First-principles data

| crystal | space group | case | experiment | theory | remark | result |
|---|---|---|---|---|---|---|
| rubidium erbium vanadium oxide (Rb3ErV2O8) | No. 164 | (11-20)-plane biaxial strain: -1.2% | - | CHGNet 0.3.0 (machine-learned potential) | not the ground state | strain-induced change in total energy 1.253 meV atom⁻¹; mean in-plane normal stress in the tension-positive convention -0.924 GPa |
| Mg2MnWO6 | P21/c | - | - | DFT (r2SCAN) | - | largest atomic spin magnetic moment 4.365 μ_B |
| Au2CdGeS3Te | No. 8 | - | - | MACE-MPA-0 (machine-learned potential) | - | compression modulus 20 GPa |
| L12 Pt3In | - | -0.8% strain applied along the [110] axis | unstrained Pt3In (Pm-3m): volume = 15.86 Å³/atom (diffraction) | DFT (r2SCAN) | - | V/N 16.2 A^3/atom |
| NaCaClBr2 | No. 63 | - | - | PET-MAD-S 1.6 (machine-learned potential) | - | Voigt–Reuss–Hill shear modulus 8.29 GPa; Young's modulus E in the Hill approximation 22.07 GPa; VRH Poisson's ratio 0.330; polycrystalline P-wave velocity 3.266 km/s; transverse wave speed cT in a polycrystalline solid 1.644 km/s; Debye temperature derived from elastic moduli 180.8 K |
| C2Cl4N3P | Cmcm | -0.75% biaxial strain in the (010) plane | - | DFT-LDA | - | strain-induced change in total energy 0.188 meV atom⁻¹; mean in-plane normal stress in the tension-positive convention -0.238 GPa |
| copper mercury germanide (Cu9Hg2Ge) | No. 123 | - | - | MACE-MPA-0 (machine-learned potential) | without LO-TO splitting | top zone-centre optical mode 195 1/cm |
| WCu6Ti5 intermetallic | No. 65 | - | - | DFT (PBEsol) | - | formation enthalpy 0.01 eV per atom |
| Mg2Ge3ZnO6 | Pm | - | - | r²SCAN+rVV10 | - | calculated Eg 1.37 eV |
| TaV2Ni6Hg3 intermetallic | No. 65 | lattice fixed to that of TaV2Ni6Zn3 | - | DFT (PBEsol) | - | Debye temperature derived from elastic moduli 380.9 K |
| Sn3Zn3Se5Te | No. 156 | - | - | DFT (r2SCAN) | - | R at 589 nm 26.14 %; n(589 nm) 2.954; absorption index k at 589 nm 0.603; n(193 nm) 1.454; absorption index k at 193 nm 2.053 |
| barium zirconium titanium oxide (Ba2ZrTiO6) | No. 123 | - | - | MACE-MPA-0 (machine-learned potential) | - | V/N 14.3 A^3/atom |
| yttrium iridium telluride (Y7Ir2Te2) | No. 44 | (010)-plane biaxial strain: +0.5% | - | DFT (r2SCAN) | - | maximum distance from Ir to its first-shell neighbors 3.107 Å; strain component in the direction normal to (010) -0.434 % |
| ordered Mg0.5Zn0.5Se | No. 187 | +1% strain applied along the [0001] axis | - | PET-MAD-S 1.6+D3(BJ) (machine-learned potential) | - | softest optical mode frequency at q = 0 (negative if unstable) -107.7 1/cm |
| C14H8O2 | P21/c | - | - | HSE06+D3 | - | lattice parameter a 7.710 Å; cell parameter along the b axis 3.994 Å; c-axis length 15.64 Å; crystallographic density Dx 1.471 g/cm3; mean NN distance 1.157 Å; angle between the a and c axes of the conventional cell 102.6 ° |
| Ga8AsP3Sb4 | No. 5 | - | - | DFT (r2SCAN) | - | crystallographic density Dx 5.135 g/cm3; mean NN distance 2.450 Å; lattice parameter a 8.238 Å; cell parameter along the b axis 11.55 Å; c-axis length 8.240 Å; angle between the a and c axes of the conventional cell 90.00 ° |
| hexagonal molybdenum disilicide | - | -1% strain applied along the [11-20] axis | unstrained MoSi2 (C11b, I4/mmm): refractive index = 4.744 (single crystal, at 619.9 nm, in the basal plane, ellipsometry) | DFT (r2SCAN) | - | strong-absorption onset (α = 10 μm⁻¹) 1.352 eV; R at 589 nm 55.22 %; n(589 nm) 5.556; absorption index k at 589 nm 2.579; n(193 nm) 2.537; absorption index k at 193 nm 3.654 |
| barium hexafluorosilicate | No. 148 | - | BaSiF6 (R-3m): formation enthalpy = -2894 kJ/mol, or -3.749 eV/atom (298 K) | PET-MAD-S 1.6 (machine-learned potential) | - | formation enthalpy -3.82 eV per atom |
| potassium ruthenium oxide (KRuO3) | No. 14 | (001)-plane biaxial strain: +1% | - | DFT (PBEsol) | - | mean in-plane normal stress in the tension-positive convention 0.596 GPa |
| VSi7C8 | No. 156 | - | - | DFT (r2SCAN) | - | magnetic moment per atom 0.05 μB/atom |
| MgCu2-type HoAl2 | - | +3.6% strain applied along the [001] axis | unstrained HoAl2 (Fd-3m): density = 6.095 g/cm³ (X-ray density) | DFT (PBEsol) | not the ground state | crystallographic density Dx 6.062 g/cm3; mean NN distance 2.891 Å; shortest Al–X distance (X in the first shell) 2.730 Å; maximum distance from Al to its first-shell neighbors 2.788 Å; average Poisson strain -0.569 % |
| Ba2SrY3Ag3Sn3 | No. 44 | - | - | BLYP | - | electronic density of states near the Fermi level (within about 0.4 eV) 0.604 states/eV per atom |
| Zr3PdNiCuAl3 | No. 174 | - | - | WC | doubtful: it includes the strain energy of another functional's geometry | formation enthalpy -0.63 eV per atom |
| vanadium tungsten carbide (V2WC2) | No. 36 | - | - | SevenNet-l3i5 (machine-learned potential) | - | softest optical mode frequency at q = 0 (negative if unstable) 65.56 1/cm |